DFT results

[DFT (r2SCAN)] PbSc2H2 [#139]: enthalpy of formation = -0.7 eV atom⁻¹
[DFT (r2SCAN)] Hg2Au3Sr [#191]: D_calc = 13.01 g/cm3, energy relative to competing phases = 84 meV/atom, DOS(E_F) = 0.38 per eV per atom
[HSE06 with spin-orbit coupling where it matters] InTlI2 [#225], carriers: electrons: electron band mass = 0.27 m_0
[DFT (r2SCAN)] α-Li3BN2: total (electronic + ionic) dielectric constant = 16
[r2SCAN+rVV10] V2Hg3O8 [#14]: D_calc = 7.06 g/cm3, energy relative to competing phases = 9 meV/atom, cohesive energy per atom = 4.27 eV atom⁻¹
[r2SCAN+rVV10, for the best-conducting or the mean polarisation] BaBiSb2 [P4/mmm]: ħω_p of the lowest plasmon (most conductive polarisation or polarisation average) = 12.41 eV
[DFT (r2SCAN)] LiMg2In2 [Cmmm]: D_calc = 4.40 g/cm3, energy relative to competing phases = 18 meV/atom, cohesive energy per atom = 2.17 eV atom⁻¹, DOS(E_F) = 0.33 per eV per atom
[DD-r2SCANH with spin-orbit coupling] Sr3B2O6 [#167]: calculated E_g = 8.2 eV
[DFT (LDA)] ZnC2 [#164]: atomic volume = 11 Å³ per atom
[hybrid DFT (HSE06)] SrHgO2 [P63/mmc]: enthalpy of formation = -1.7 eV atom⁻¹
[r2SCAN, for the best-conducting or the mean polarisation] ordered Sr0.5Ca0.5CuO2 [#38]: ħω_p of the lowest plasmon (most conductive polarisation or polarisation average) = 2.79 eV
[DFT (r2SCAN)] Th5Ca3P4 [#166]: D_calc = 6.17 g/cm3, cohesive energy per atom = 5.19 eV atom⁻¹
[r2SCAN+rVV10] Hg2SO4 [#67]: D_calc = 7.20 g/cm3, cohesive energy per atom = 3.35 eV atom⁻¹
[DFT (PBEsol)] Li2B4O7 [#110]: magnetic moment = 0.0 μB per atom
[r2SCAN, from the Fermi surface] BaCaCu2P2 [P-3m1]: average plasma frequency ω_p = 1.46 eV
[DFT (r2SCAN)] Nb3ZnNaO9 [#148]: enthalpy of formation = -2.6 eV atom⁻¹
[DFT (PBEsol)] YMgCdIn [F-43m]: enthalpy of formation = -0.4 eV atom⁻¹
[DFT (r2SCAN)] Rh3LuH4 [#221]: D_calc = 11.40 g/cm3, cohesive energy per atom = 4.09 eV atom⁻¹, DOS(E_F) = 0.34 per eV per atom
[hybrid DFT (HSE06)] CrBa2Se2Br2 [#139]: calculated E_g = 2.2 eV
[DFT (r2SCAN)] K2NbVO6 [R3m]: enthalpy of formation = -2.6 eV atom⁻¹
[r2SCAN, from the Fermi surface] full-Heusler Ga2RhLi: average plasma frequency ω_p = 7.58 eV
[DFT (r2SCAN)] HoNaGeO4 [#62]: atomic volume = 14 Å³ per atom; vs expt.: volume = 13.85 Å³/atom (diffraction)
[DFT (r2SCAN)] Be3AuSc3Si2 [#174]: atomic volume = 15 Å³ per atom
[DFT (PBEsol)] Sr2N [#164]: D_calc = 3.66 g/cm3, DOS(E_F) = 0.31 per eV per atom; vs expt.: Sr2N (R-3m): density = 3.547 g/cm³ (X-ray)